Simulation summary

ordered PbSe<sub>0.5</sub>Te<sub>0.5</sub> in No. 31; DFT-HSE06; computed band gap E<sub>g</sub> 0.9 eV; vs experiment: PbSe0.5Te0.5 (alloy, Fm-3m): band gap = 0.3 eV (300 K, optical gap)
V2SSe3 in P3m1; DFT-PBEsol; computed band gap E<sub>g</sub> 0.0 eV
Li<sub>2</sub>SnN<sub>2</sub> in No. 164, sheared by +3.38% between the [0001] and [1-100] axes; r2SCAN+rVV10; computed band gap E<sub>g</sub> 2.6 eV
rock-salt zinc telluride, cell parameters taken from MnTe; DFT-PBE; computed band gap E<sub>g</sub> 0.0 eV; vs experiment: unstrained ZnTe (cubic, F-43m): band gap = 2.25 eV (300 K)